DFT results

hybrid DFT (HSE06) gives ordered scheelite-type Mo2FeBi3O12 (geometry: r2SCAN+U) (remark: on the structure from r²SCAN+U) a high-frequency dielectric constant of 5.10.

DFT-LDA predicts that AlCr2C MAX phase has an isotropic modulus of rigidity of 152 GPa, a tensile modulus (isotropic) of 368 GPa, a Poisson coefficient ν in the isotropic approximation of 0.213, a single-crystal elastic constant C11 of 413 GPa, a single-crystal elastic constant C12 of 95.5 GPa and a single-crystal elastic constant C13 of 128 GPa. In experiments on it, the shear modulus is 105 GPa (polycrystal, ultrasonic speeds of sound), the Young's modulus is 282 GPa (polycrystal, parallel to compaction direction, sample density 4.94 g/cm3) and the Poisson's ratio is 0.2.

DFT (PBEsol) gives PbFCl-type SrClF an isotropic modulus of rigidity of 26.7 GPa, a tensile modulus (isotropic) of 68.8 GPa, a Poisson coefficient ν in the isotropic approximation of 0.289, a single-crystal elastic constant C11 of 92.5 GPa, a single-crystal elastic constant C12 of 29.2 GPa and a single-crystal elastic constant C13 of 42.0 GPa. In experiments on it, the C11 is 93.8 GPa (ultrasonic and Brillouin scattering) and the C12 is 29.6 GPa (ultrasonic and Brillouin scattering).

PBE0 gives Sr2SnS3F2 in Pnma (on the r2SCAN structure) a calculated E_g of 3.9 eV. In the lab, Sr2SnS3F2 (orthorhombic) shows a band gap of 3.06 eV.

HSE06+D3 predicts that Na2ZnSn2S6 in Fdd2 has a calculated E_g of 2.9 eV. As measured, it has a band gap of 2.71 eV (orthorhombic).

RPBE gives CeNi2Al3 in P6/mmm a length of lattice vector a of 5.334 Å and a unit-cell edge length c of 4.077 Å. Measurements on CeNi2Al3 (P6/mmm) find a = 5.329, c = 4.052 Å (polycrystal, powder X-ray diffraction).

r²SCAN+rVV10 gives minium (Pb3O4) a cell volume per atom of 18 Å3/atom. In the lab, it shows a volume of 18.20 Å³/atom (293 K, diffraction).

r²SCAN0 gives zircon-type CrYO4 a cell volume per atom of 13 Å3/atom. When it is measured, the volume is 13.17 Å³/atom (diffraction).

PBE+D3 gives PdErSb in No. 216 a bulk modulus of 101 GPa.

r²SCAN0 gives Mn3O4 in I41/amd a heat of formation of -2.1 eV atom⁻¹. In experiments on it, the formation enthalpy is -1386.6 kJ/mol (298 K).

r²SCANh gives MgO in Fm-3m a high-frequency dielectric constant of 2.92. Measurements on it find an electronic permittivity of 2.95 (NaCl type, infrared reflectivity oscillator fit).

rVV10 predicts that SmNaP2S6 in No. 14 (remark: 4f levels left out) has a calculated E_g of 2.6 eV.